DFT results

According to revPBE, the (11-20) surface of CuAgInSn (space group P3m1) (4.3 Å film) has a work function φ of 4.1 eV.

According to PBE0@PBE, a two-dimensional structure of Sb2Se3 (space group Pnma) (1L) has an ionization energy of 5.8 eV. Experiment gives Sb2Se3 (orthorhombic, Pbnm setting, Pnma) an ionisation energy of 5.13 eV ((100) face, XPS valence band edge and secondary electron cut-off).